Formula & Symmetry & System & Functional & Remark & ω$_{max}$(Γ) [cm^-1] & measured \\
\hline
Rb$_{4}$H$_{4}$TeS$_{3}$ & P1, No. 1 & same cell size and shape as K$_{4}$H$_{4}$TeS$_{3}$ & DFT (PBEsol) & without LO-TO splitting & 4019 & - \\
LaAu2InO4 & P-3m1 & - & r2SCAN+D3(BJ)-ATM & without LO-TO splitting & 667 & - \\
Ti$_{4}$Mo$_{3}$Rh & Pmmm, No. 47 & - & MACE-MPA-0 (machine-learned potential) & without LO-TO splitting & 229 & - \\
Sr$_{2}$MnSnO$_{6}$ & I4/m, No. 87 & - & DFT (PBEsol) & without LO-TO splitting & 757 & - \\
hexagonal diamond Si & P6$_{3}$/mmc, No. 194 & -0.5% [0001] uniaxial strain & HSE12 & without LO-TO splitting & 534 & unstrained Si (4-layer polytype, P63/mmc): highest zone-centre phonon 516 cm⁻¹ (powder, Raman at room temperature) \\
Mg$_{2}$CuGaSe$_{4}$ & I$\bar{4}$2m, No. 121 & +2.4% [110] uniaxial strain & DFT (PBEsol) & without LO-TO splitting & 295 & - \\
Ra$_{3}$SrO$_{4}$ & Cmmm, No. 65 & - & DFT (PBEsol) & without LO-TO splitting & 400 & - \\
La$_{2}$Zn$_{2}$AsSbO$_{2}$ & P4mm, No. 99 & - & hybrid DFT (HSE06) & without LO-TO splitting & 413 & - \\